First-principles data

LAK run on Li3BiSe3 [#161] finished: mean atomic volume = 24.1 Å³/atom
PBE run on AgCu3Al [#160] finished: mean atomic volume = 14.0 Å³/atom
PET-OMat-S (machine-learned potential) run on CuBiS2 [#38] finished: mean atomic volume = 20.5 Å³/atom; vs experiment: CuBiS2 (Pnma): volume 21.85 Å³/atom (diffraction)
PBEsol run on TaRu [#166] finished: mean atomic volume = 15.7 Å³/atom; vs experiment: TaRu (P4/mmm): volume 15.37 Å³/atom (diffraction)
PET-OMAD-S (machine-learned potential) run on Sr2BiNbO6 [#123] finished: mean atomic volume = 15.0 Å³/atom
r2SCAN run on Co3Pt2Pd2 [#139] finished: mean atomic volume = 13.4 Å³/atom
r2SCAN+rVV10 run on AlB2N3 [#12], at 0.5 GPa finished: mean atomic volume = 10.2 Å³/atom
PET-MAD-S 1.6 (machine-learned potential) run on InGaTe2 [I222], -1.5% biaxial strain in the (001) plane finished: mean atomic volume = 30.4 Å³/atom
LDA run on GaAs, -0.8% uniaxial strain along [110] finished: mean atomic volume = 22.1 Å³/atom; vs experiment: unstrained GaAs (F-43m): volume 22.59 Å³/atom (diffraction)
vdW-DF-cx run on InGaPSb [#8] finished: mean atomic volume = 27.8 Å³/atom
PBEsol run on ScBP2 [#38], at 12 GPa finished: mean atomic volume = 13.6 Å³/atom
r2SCAN run on Ta2S5 [#12] finished: mean atomic volume = 30.0 Å³/atom